As17Co2Zr16 (space group P-3m1) by r²SCAN => formation energy -1.18 eV per atom
F16Sr3Th3 (space group P31m) by r2SCAN+rVV10 => formation energy -4.28 eV per atom
AlSiTe (space group R-3m) by r2SCAN+rVV10 => formation energy -0.29 eV per atom
HfGe (space group P213) by r²SCAN => formation energy -0.48 eV per atom
Ti24O47(O2) (space group Amm2) by r²SCAN => formation energy -3.24 eV per atom
Co2NNi2 (space group Pmma) by r²SCAN => formation energy 0.08 eV per atom
La3B3N (space group P-1) by GGA-PBEsol => formation energy -0.65 eV per atom
BaO4U (space group Pbcm) by r2SCAN+rVV10 => formation energy -3.48 eV per atom [expt.: formation enthalpy -1988 kJ/mol]
ordered Ge0.75Si0.25 (space group P3m1) by r²SCAN => formation energy 0.02 eV per atom
AuRbSn15Te15 (space group P1) by r²SCAN => formation energy -0.28 eV per atom
orthorhombic Ba2SiO4 (space group Pnma) by r²SCAN => formation energy -3.27 eV per atom [expt.: formation enthalpy -544.8 kcal/mol, or -3.375 eV/atom]
Ba2IrNbO6 (space group P63/mmc) by HSE => formation energy -2.46 eV per atom
BaSc4Ir3Cu (space group P4/nmm) by r²SCAN => formation energy -0.74 eV per atom
In19P15Te6 (space group P31m) by r2SCAN+rVV10 => formation energy -0.33 eV per atom
NiO8Sr4W (space group Cmmm) by r²SCAN => formation energy -2.73 eV per atom
V2Ni4Cu3 (space group C2/m) by r²SCAN => formation energy -0.11 eV per atom